Simulation summary

crystal	space group	case	method	result	experimental value
defect pyrochlore KNbO3	-	Zr_Nb, 1 in 8	MACE-MPA-0 (machine-learned potential)	substitutional energy -1.2 eV	-
SrSi2	P-3m1	-	PET-MAD-S 1.6 (machine-learned potential)	atomic volume 23 A^3/atom	SrSi2 (P4332): volume = 23.26 Å³/atom (diffraction)